First-principles data

Q: What does revTPSS give for orthorhombic H3O6RbSe2 (space group P212121, orthorhombic)?
A: The volume is 14.9 Å^3/atom.
Experiment gives H3O6RbSe2 (P212121) a volume of 13.84 Å³/atom (diffraction).

Task: estimate the LAK result for Cr3Ir (space group Pm-3n).
Answer: volume 13.9 Å^3/atom
Measurements on it find a volume of 12.85 Å³/atom (diffraction).

Q: What does optB86b-vdW give for trigonal BaCu2GeS4 (space group P3121, trigonal)?
A: The volume is 21.6 Å^3/atom.
In experiments on BaCu2GeS4 (P31), the volume is 21.65 Å³/atom (diffraction).

Task: estimate the hybrid DFT (HSE06) result for rhombohedral IKO3 (space group R3m, rhombohedral).
Answer: volume 18.5 Å^3/atom
When IKO3 (P1) is measured, the volume is 17.76 Å³/atom (diffraction).

Q: What does DFT (LDA) give for alpha-P2Zn3 (space group P42/nmc, tetragonal)?
A: The volume is 17.3 Å^3/atom.
As measured, it has a volume of 18.59 Å³/atom (diffraction).

Q: What does rev-vdW-DF2 give for monoclinic EuKPSe4 (space group P21/m, monoclinic)?
A: The volume is 28.4 Å^3/atom.
As measured, it has a volume of 29.30 Å³/atom (173 K, diffraction).

Task: estimate the r²SCAN+D3 result for ErPt2 (space group Fd-3m).
Answer: volume 18.0 Å^3/atom
Experimentally, ErPt2 (Fd-3m) has a volume of 18.11 Å³/atom (diffraction).

Q: What does RPBE give for cubic Laves phase Co2Ta?
A: The volume is 12.9 Å^3/atom.
In experiments on Co2Ta (Fd-3m), the volume is 12.59 Å³/atom (diffraction).